Simulation summary

- K4SeS [R-3m]: r2SCAN with independent particles and HSE06's gap, where absorption reaches 1 per μm (remark: by direct transitions alone, 0.20 eV above the indirect gap) E(α = 1 μm⁻¹) 3.26 eV
- monoclinic NaLuGeS₄ [P2₁, #4]: r2SCAN, at 0 K, by one route spontaneous polarization 3.2 μC/cm²
- LaRhZn2Al2 [Cmmm]: GGA-PBEsol formation energy from the elements -0.55 eV atom⁻¹
- orthorhombic Ti₂TaB₄ [Pmm2, #25]: phonons alone in r2SCAN, at 300 K electron MFP at room temperature from r²SCAN 18.3 nm
- tetragonal BaCu₂P₂ [I4/mmm, #139], wavelength: 800, thickness: 10: GGA-PBEsol polarised reflectance contrast ΔR at 800 nm 22 points
- BiOAt [P4/nmm]: r2SCAN+rVV10 m_h* along the heaviest direction 8.82 m_e, separation ΔE between the top valence band and the next lower band at the hole band edge 0.17 eV, smallest vertical gap to the next band up among states near the conduction band edge 0.50 eV, smallest separation ΔE_min to the next band for near-edge hole states 0.00 eV, average in-plane hole effective mass 0.36 m_e
- monoclinic Sr₂Sb₂O₂Se₃ [C2/m, #12]: HSE06 calculated minimum direct band gap 1.21 eV; vs measured: Sr2Sb2O2Se3 (P21/c): band gap 1.72 eV (powder, diffuse reflectance)
- rhombohedral barium zirconium borate [R3̄, #148], temperature: 300: r²SCAN 4-phonon to total scattering rate ratio for heat-carrying modes (phonon BTE, r2SCAN, 300 K) 28 %
- orthorhombic CaTa₂N₄ [Pnma, #62]: HSE06 calculated minimum direct band gap 1.85 eV, calculated band gap including spin-orbit coupling 1.85 eV
- Y8Ru4N3 [P4mm]: r2SCAN+rVV10 charge-current spin polarization P_j (majority spin positive) 0.0 %, root-mean-square band velocity at E_F 4.29 10⁵ m/s, minimum plasma energy ħω_p over all directions 0.39 eV, ρλ figure of merit 20.2 10⁻¹⁶ Ω m², (ρλ)_min (best transport axis) 13.6 10⁻¹⁶ Ω m², ρλ along the worst axis 603.5 10⁻¹⁶ Ω m²
- rhombohedral SrGaH [R3̄m, #166]: r²SCAN cell volume per atom 21.4 Å³ per atom
- cubic Rh₂FeGa [Fm3̄m, #225]: phonons alone in PBEsol, with the spins held in order, at 300 K electron-phonon resistivity ρ_e-ph at room temperature 6.85 μΩ·cm, electron mean free path due to electron-phonon scattering at room temperature 45.1 nm
- tetragonal YAc₃Sb₂ [P4̄m2, #115]: GGA-PBEsol formation energy from the elements -0.76 eV atom⁻¹
- orthorhombic MoFeP [Pnma, #62]: r²SCAN calculated density 8.48 g/cc, energy relative to the most stable decomposition products 16 meV per atom, cohesion energy 5.02 eV atom⁻¹, electronic density of states at the Fermi level N(E_F) 0.37 per eV per atom
- Hg8Sb3O4F15 [P1]: r2SCAN with independent particles and HSE06's gap, at long wavelengths static birefringence Δn (IPA) 0.393, independent-particle refractive index in the long-wavelength limit 1.81
- Hf2TiSb [I4/mcm]: r2SCAN, from the Fermi surface average plasma frequency 2.72 eV
- hexagonal In₂ZrSi₃O₉ [P6₃/m, #176]: HSE06 calculated minimum direct band gap 3.58 eV, calculated density 4.16 g/cc, energy relative to the most stable decomposition products 81 meV per atom
- monoclinic Th₂C₂N [C2/m, #12]: GGA-PBEsol logarithmic average phonon frequency ω_log 25.4 meV, intrinsic London penetration depth 47 nm, ξ_0 (clean limit) 847 nm, product λ⟨ω²⟩ of EPC constant and mean square phonon frequency 787 meV²
- Ra2CaBr6 [P-62m]: r2SCAN+rVV10 (remark: without LO-TO splitting) highest phonon wavenumber at q = 0 (without LO–TO splitting) 150 cm^-1
- cubic perovskite caesium calcium chloride [Pm3̄m, #221]: r2SCAN, of the electrons alone birefringence 0.000, index of refraction 1.632; vs measured: refractive index 1.603 (at 589 nm)
- tetragonal Nb₅Pd₄P₄ [I4/m, #87]: r2SCAN+rVV10, from the Fermi surface average plasma frequency 2.62 eV
- CaSnP2Se6 [Pc]: r²SCAN high-frequency relative permittivity 7.59, frequency of the lowest Γ-point optical mode 32 cm^-1, ω_max(Γ) with LO–TO splitting 480 cm^-1
- Cs2ZrF6 [P-3m1]: r²SCAN low-frequency dielectric constant 7.5
- CuBe2BS4 [I-4], compare: mixture: LDA against the same mixture LDA energy relative to the mixture of competing phases 34 meV per atom
- Na2Cu2ZnTe3 [P63mc]: HSE06 calculated minimum direct band gap 1.23 eV
- tetragonal NaScS₂ [I4₁/amd, #141], temperature: 300, bands: hse06, carriers: holes, doping: 19: strained cells' stresses (r2SCAN) P-wave modulus M as provided to AMSET 120 GPa
- trigonal LiYP₂S₆ [P3̄1c, #163]: r2SCAN+D4 net magnetization 0.00 μ_B/atom
- monoclinic Hf₃Se₂Br₆ [P2/m, #10]: r²SCAN root-mean-square band velocity at E_F 3.98 10⁵ m/s, Drude plasma frequency anisotropy ratio at the r2SCAN level (largest over second largest of the three axes) 7.6
- NbTc2Ge [Fm-3m]: r²SCAN calculated energy gap 0.00 eV
- orthorhombic Li₂VO₂N [C222₁, #20]: r2SCAN+rVV10 calculated density 2.90 g/cc, cohesion energy 5.15 eV atom⁻¹
- tetragonal NaLi₂TaSe₄ [I4̄2m, #121]: r²SCAN calculated density 4.11 g/cc, cohesion energy 3.96 eV atom⁻¹
- Hf3Ta4Pd [P4/mmm]: r²SCAN formation energy from the elements -0.14 eV atom⁻¹